First-principles data

Compound & Space group & System & Theory & Remark & Result & experiment \\
\hline
B₄N₃P & Cm & - & r2SCANh & - & theoretical direct band gap 1.883 eV & - \\
ordered K₂Se₀.₅Te₀.₅ & R-3m & - & DFT-LDA & - & mean atomic volume 38.0 Å³/atom & - \\
wurtzite InN & P6₃mc & -1.6% uniaxial strain along [11-20] & GFN1-xTB (tight binding) & without LO-TO splitting & ω_max(Γ) 434 1/cm & InN (F-43m): highest zone-centre phonon 457 cm⁻¹ (film, Raman scattering) \\
LaZrTaO6 & P-31c & - & HSE06 hybrid DFT & - & theoretical direct band gap 5.922 eV & - \\
In2O3 & Pbcn & -0.75% uniaxial strain along [010] & HSE06 hybrid DFT & - & theoretical direct band gap 2.522 eV & unstrained In2O3 (Ia-3): band gap 2.6 eV \\
AgZr₂Al & P4/mmm & - & BEEF-vdW & - & θ_D from elastic constants 317.4 K & - \\
Al₃SbSe₂ & Immm & at 0.5 GPa & HSE06 hybrid DFT & - & mean atomic volume 20.8 Å³/atom & - \\
MgZn₆O₇ & R3m & - & r2SCAN meta-GGA & - & lattice parameter along the a axis 3.222 angstrom; unit cell dimension c 55.13 angstrom; D_calc 5.313 g/cc; mean nearest-neighbour distance 1.970 angstrom & - \\
AgRhS₂ & R-3m & - & MS2 & - & theoretical E_g 1.21 eV & - \\
AlB4N5 & I-4m2 & +2% uniaxial strain along [110] & PET-MAD-S 1.6 (machine-learned potential) & - & mean atomic volume 6.8 Å³/atom & - \\
TaCu₂ & I4/mmm & - & DFT (PBEsol) & - & isotropic aggregate V_S 2.030 km s⁻¹; θ_D from elastic constants 286.2 K & - \\
C15 TaV₂ & Fd-3m & - & TPSS & doubtful: it includes the strain energy of another functional's geometry & heat of formation -0.11 eV/atom & - \\